We ran HSE06+D3(BJ) on Hf3Se2 (I4/mmm) (+1% strain applied along the [110] axis) (remark: without LO-TO splitting) and found that its highest-frequency Γ mode without LO–TO splitting is 218 cm⁻¹.
When InGaO3 II (biaxially strained by +0.8% in the (11-20) plane) is calculated with PBEsol (remark: without LO-TO splitting), the highest-frequency Γ mode without LO–TO splitting is 635 cm⁻¹.
We ran PET-MAD-S 1.6+D3(BJ) (machine-learned potential) on In2Ga3N5 (I-4m2) (remark: without LO-TO splitting) and found that its highest-frequency Γ mode without LO–TO splitting is 676 cm⁻¹.
When Sr2AgAuO4 (C2/m) (biaxially strained by +1% in the (100) plane) is calculated with LDA (remark: without LO-TO splitting), the highest-frequency Γ mode without LO–TO splitting is 560 cm⁻¹.
When MoPt (Pmma) ([010]–[001] shear strain: +3.6%) is calculated with HSE06 (remark: without LO-TO splitting), the highest-frequency Γ mode without LO–TO splitting is 232 cm⁻¹.
We ran HSE06 on lithium arsenate (Li3AsO4) (I-42m) (remark: without LO-TO splitting) and found that its highest-frequency Γ mode without LO–TO splitting is 822 cm⁻¹. Experimentally, Li3AsO4 (Pnma) has a highest zone-centre phonon of 888 cm⁻¹ (powder, infrared absorption).
We ran r2SCAN on Ta2Mo5 (I4/mmm) (remark: without LO-TO splitting) and found that its highest-frequency Γ mode without LO–TO splitting is 270 cm⁻¹.
We ran WC on InAs (Pa-3) (remark: without LO-TO splitting) and found that its highest-frequency Γ mode without LO–TO splitting is 217 cm⁻¹. In the lab, InAs (zinc blende, F-43m) shows a highest zone-centre phonon of 217.3 cm⁻¹ (300 K, Raman).
When Ca3Ru2Au (P4/mmm) is calculated with MACE-MPA-0 (machine-learned potential) (remark: without LO-TO splitting), the highest-frequency Γ mode without LO–TO splitting is 225 cm⁻¹.
We ran vdW-DF2 on magnesium germanium nitride (MgGeN2) (R-3m) (remark: without LO-TO splitting) and found that its highest-frequency Γ mode without LO–TO splitting is 835 cm⁻¹.
When MoMn2Pt (P4/mmm) is calculated with PBEsol (remark: without LO-TO splitting), the highest-frequency Γ mode without LO–TO splitting is 252 cm⁻¹.
When RbTlTe (R3m) is calculated with PET-OMAD-S (machine-learned potential) (remark: without LO-TO splitting), the highest-frequency Γ mode without LO–TO splitting is 102 cm⁻¹.
When SrTe (P63/mmc) (at 3 GPa) is calculated with HSE06 (remark: without LO-TO splitting), the highest-frequency Γ mode without LO–TO splitting is 177 cm⁻¹.
When ω-titanium (-0.75% strain applied along the [0001] axis) is calculated with HSE06 (remark: without LO-TO splitting), the highest-frequency Γ mode without LO–TO splitting is 253 cm⁻¹.
When Mg2Zn3S4Te (R3m) (biaxially strained by -1.5% in the (0001) plane) is calculated with HSE06 (remark: without LO-TO splitting), the highest-frequency Γ mode without LO–TO splitting is 406 cm⁻¹.
When GaAl2Sb3 (P3m1) (pressure: 6 GPa) is calculated with PBEsol (remark: without LO-TO splitting), the highest-frequency Γ mode without LO–TO splitting is 358 cm⁻¹.